DFT results

| Crystal | Symmetry | Theory | Remark | Cell volume per atom [A^3/atom] | lab value |
|---|---|---|---|---|---|
| ordered SnAs0.8P0.2 | I4/mmm | PBEsol | - | 23 | - |
| CoNi2Pt2Pd | I-4m2 | PET-OMat-S (machine-learned potential) | - | 13 | - |
| YbNi2P2 | Fmmm | PBEsol | doubtful: it relaxed to a cell whose proportions differ from the given one's by over 8% | 13 | - |
| Pt8ZnIn5Ga2 | Amm2 | PET-OMAD-S (machine-learned potential) | - | 16 | - |
| BaCu2Se2 | P-3m1 | HSE06 | - | 23 | BaCu2Se2 (Pnma): volume 21.75 Å³/atom (diffraction) |
| Y3Ag2Si4 | C2/m | PBEsol | - | 20 | - |
| ordered Ge0.75Si0.25 | Pmm2 | PET-MAD-S 1.6 (machine-learned potential) | - | 22 | - |
| CaNiCN | P4/nmm | r2SCAN+rVV10 | - | 11 | - |
| VPd7 | I4/mmm | SevenNet-l3i5 (machine-learned potential) | - | 15 | - |
| TiAuIn2 | P4/mmm | r2SCAN | - | 19 | - |
| K2HgTe2 | C2/m | PET-OMat-S (machine-learned potential) | - | 46 | - |
| Hf3Ti3Si4 | Amm2 | SOGGA | - | 16 | - |